Computed values

zinc-blende GaN (F-43m), -1.2% biaxial strain in the (110) plane; LDA; atomic volume: 11.0 Å³ per atom [experiment: unstrained GaN (P63mc): volume = 11.52 Å³/atom (diffraction)]
Ag₂HgGeS₄ (I4̄2m); HSE06; atomic volume: 23.3 Å³ per atom
Ag₂PbSTe₂ (Cmc2₁); r²SCAN; atomic volume: 31.4 Å³ per atom
Mg₆Cu₂AuBi₃ (Immm); PBEsol; atomic volume: 21.7 Å³ per atom
Sc3PtIn2 (P4/mmm); BLYP; atomic volume: 22.2 Å³ per atom
LaZnSi (P6̄m2); PET-OMAD-S (machine-learned potential); atomic volume: 21.6 Å³ per atom
Li₂Sc₂STe₃ (C2); MACE-MPA-0 (machine-learned potential); atomic volume: 31.3 Å³ per atom
ordered Mo₀.₇₅W₀.₂₅O₃ (P4); HSE06; atomic volume: 13.9 Å³ per atom